First-principles data

According to r²SCAN+D3(BJ), a 2D sheet of beta-GaS (P6$_3$/mmc) (1-layer slab) has a cleaving energy of 0.26 J m⁻².

According to TPSS, monoclinic Al1 In1 N8 Sc6 (P2) has a computed energy band gap of 0.76 eV.

According to HSE06, zinc-blende SiGe has a computed direct band gap of 2.182 eV.

At the MACE-MPA-0 (machine-learned potential) level, trigonal As2 O6 Pb1 (P-31m) shows a bulk modulus K of 104 GPa.

At the PBEsol level, the (100) surface of MgPb (Pmma) (16.0 Å film) (remark: doubtful: the cells may differ in a second way, such as a distortion that only some of them made, so their differences needn't come from the stated change) shows a work function of 3.82 eV.

At the PBE level, orthorhombic In2 S2 Te1 (Imm2) shows a computed energy band gap of 0.00 eV.

At the MACE-MPA-0+D3(BJ) (machine-learned potential) level, a neutral vacant Te site (site 2 of 4) in monoclinic In1 Sb1 Se1 Te2 (Cm) (30-atom supercell, elemental reference states) shows a formation energy E$_f$ of 1.13 eV.

At the PBE+D4 level, h-BN-type MgO shows a computed direct band gap of 3.148 eV. Experimentally, MgO (Fm-3m) has a band gap of 7.77 eV (reflectance).

According to rSCAN, cubic Al (Fm-3m) has a cell volume per atom of 16.0 Å^3/atom. Experiment gives it a volume of 16.41 Å³/atom (diffraction).

At the HSE03 level, a neutral Hf-on-Sn antisite defect in trigonal Hf1 Se4 Sn1 (P-3m1) (24-site supercell) shows a computed largest energy gap near the Fermi level of 0.340 eV and a computed HOMO-LUMO gap of 0.340 eV.

At the r²SCAN level, tetragonal Br1 H1 Sr1(100) surface (P4/nmm) (d$_{slab}$ = 8.4 Å) shows an electron affinity χ of 1.19 eV.

According to EAM (force field), orthorhombic Co1 Fe3 Ni1 Pt1 (Amm2) has a lowest zone-center optical phonon frequency (negative if imaginary) of 124.0 cm⁻¹.